{"formula": "Rh₂NiCu", "sg": "Cm", "xc": "r²SCAN", "theoretical E_gap [eV]": 0.00}
{"formula": "NbS₂ (niobium disulfide)", "case": "sheet", "xc": "GGA-PBE", "remark": "without LO-TO splitting", "highest-frequency Γ mode without LO–TO splitting [cm⁻¹]": 376}
{"formula": "L12 Pd3Sn", "sg": "Pm-3m", "case": "+1% uniaxial strain along [111]", "xc": "MACE-MPA-0+D3(BJ) (machine-learned potential)", "energy difference ΔE with respect to the unstrained lattice [meV per atom]": 1.025, "uniaxial tensile stress (negative in compression) [GPa]": 2.037}
{"formula": "RuTi", "sg": "Pm3̄m", "case": "keeping the RuAl lattice", "xc": "LDA", "mean density of states in a window of roughly ±0.2 eV centred on E_F [states/eV per atom]": 0.260, "average electron speed at the Fermi level [10⁵ m/s]": 7.663}
{"formula": "HfZrTi₂Cr₈", "sg": "P3m1", "xc": "PET-OMat-S (machine-learned potential)", "atomic volume [Å3/atom]": 14.2}
{"formula": "PrFe₃Ni₇", "sg": "R3̄c", "xc": "GGA-PBE", "ΔH_f [eV per atom]": 0.16}
{"formula": "BaO₂ (barium peroxide)", "sg": "Cmcm", "xc": "GGA-PBEsol", "remark": "without LO-TO splitting", "highest-frequency Γ mode without LO–TO splitting [cm⁻¹]": 891, "experiment": "BaO2 (I4/mmm): highest zone-centre phonon = 843 cm⁻¹ (powder, Raman)"}
{"formula": "RuCoNiAl₆", "sg": "P3m1", "xc": "GGA-PBE", "mean density of states in a window of roughly ±0.2 eV centred on E_F [states/eV per atom]": 0.530}
{"formula": "In₃GaSe₄", "case": "sheet, both in-plane lattice constants changed by +1%", "xc": "GGA-PBEsol", "energy difference ΔE with respect to the unstrained lattice [meV per atom]": 1.408, "mean in-plane 2D stress (positive = tensile) [N/m]": 0.713}
{"formula": "Al₈P₇As", "sg": "Cm", "xc": "MS2", "hole conductivity effective mass (directional harmonic mean) [m₀]": 0.370}
{"formula": "Ti₂WMoAl₁₂", "sg": "P4/mmm", "xc": "EAM (force field)", "remark": "doubtful: it relaxed to a cell whose proportions differ from the given one's by over 8%", "lowest optical-branch frequency at the BZ center (negative for an imaginary mode) [cm⁻¹]": 44.33}
{"formula": "ilmenite-type manganese metagermanate", "case": "P = 5 GPa", "xc": "LAK", "hole conductivity effective mass (directional harmonic mean) [m₀]": 2.673, "maximum spin magnetic moment on a single atom [μB]": 4.502, "experiment": "MnGeO3 (R-3) at ambient pressure: ordered moment = 4.6 μB (for Mn, 4.2 K, time-of-flight neutron powder diffraction)"}
{"formula": "Au₂Ga₃Al₃", "sg": "P4̄m2", "xc": "GGA-PBE", "theoretical E_gap [eV]": 0.00}
{"formula": "Si₂CGe", "sg": "Pmn2₁", "xc": "PBEsol+D3", "remark": "doubtful: it includes the strain energy of another functional's geometry", "ΔH_f [eV per atom]": 0.16}
{"formula": "CuIn₂SnO₆", "sg": "P6̄m2", "case": "keeping the CdIn₂SnO₆ lattice", "xc": "HSE", "theoretical E_gap [eV]": 0.00}
{"formula": "CdZn₅S₄Se₂", "sg": "P3m1", "case": "ε = +1.6% along [11̄00], all other strain components zero", "xc": "PBEsol+D3(BJ)", "theoretical E_gap [eV]": 1.09}
{"formula": "Zn₂TeSe", "sg": "P4̄m2", "case": "under biaxial strain of -1% in the (100) plane", "xc": "HSE06@PBE", "theoretical E_gap [eV]": 1.69, "experiment": "unstrained ZnSe0.5Te0.5 (alloy, F-43m): band gap = 2.3 eV"}
{"formula": "zinc-blende GaSb", "sg": "F-43m", "case": "+2% uniaxial strain along [001]", "xc": "r²SCAN", "theoretical E_gap [eV]": 0.37, "experiment": "unstrained GaSb (zinc-blende, F-43m): band gap = 0.68 eV (direct)"}
{"formula": "Co2NiSi6", "sg": "I4/mmm", "case": "+1.6% biaxial strain in the (110) plane", "xc": "GGA-PBE", "theoretical E_gap [eV]": 0.00}
{"formula": "Li₂RhAl", "sg": "F4̄3m", "xc": "PET-MAD-S 1.6 (machine-learned potential)", "atomic volume [Å3/atom]": 13.2, "experiment": "volume = 13.57 Å³/atom (diffraction)"}
{"formula": "Cd₂SSe", "sg": "P3m1", "case": "under biaxial strain of -3% in the (0001) plane", "xc": "GGA-PBEsol", "strain along the (0001) plane normal [%]": 2.776}
{"formula": "BaTaSbO₆", "sg": "F4̄3m", "case": "keeping the SrTaSbO₆ lattice", "xc": "GGA-PBEsol", "lowest optical-branch frequency at the BZ center (negative for an imaginary mode) [cm⁻¹]": 111.1, "average ε_∞": 4.617, "static refractive index n(0) averaged over directions": 2.149, "extraordinary minus ordinary refractive index": 0.000}
{"formula": "K4Cl3Br", "sg": "Pmmm", "case": "-1.2% biaxial strain in the (010) plane", "xc": "GW (G0W0 from PBE)", "theoretical E_gap [eV]": 7.40}
{"formula": "Ge₃Si₃N₈", "sg": "C2", "case": "under biaxial strain of -1% in the (010) plane", "xc": "GGA-PBE", "m_e* [m₀]": 0.36}
{"formula": "Rb₈SnGeS₈", "sg": "F4̄3m", "case": "+1.5% [001] uniaxial strain", "xc": "HSE06@PBE", "theoretical E_gap [eV]": 3.13}
{"formula": "AlB₅N₄P₂", "sg": "Cm", "xc": "PBE+D3(BJ)", "remark": "doubtful", "m_e* [m₀]": 1.07}
{"formula": "ScAs (scandium arsenide)", "sg": "F4̄3m", "xc": "LDA", "atomic volume [Å3/atom]": 26.8, "experiment": "ScAs (Fm-3m): volume = 20.39 Å³/atom (diffraction)"}
{"formula": "Sc3PO7", "sg": "R3m", "case": "on the lattice of Ga3PO7", "xc": "GGA-PBEsol", "theoretical smallest valence-to-conduction band gap at the same k-point [eV]": 5.576}
{"formula": "Ti₄C₃N", "sg": "Pm3̄m", "case": "+3% [001] uniaxial strain", "xc": "PET-MAD-S 1.6 (machine-learned potential)", "remark": "without LO-TO splitting", "highest-frequency Γ mode without LO–TO splitting [cm⁻¹]": 599}
{"formula": "Pd4GeSi", "sg": "P-6m2", "case": "at 4.5 GPa", "xc": "revPBE", "theoretical E_gap [eV]": 0.00}
{"formula": "Sn4S7Se", "sg": "Cm", "case": "-2% uniaxial strain along [001]", "xc": "LDA", "atomic volume [Å3/atom]": 21.7}
{"formula": "ZrN (zirconium nitride)", "sg": "P6₃/mmc", "case": "-1% [0001] uniaxial strain", "xc": "GGA-PBEsol", "⟨ε_⊥⟩ [%]": 0.224}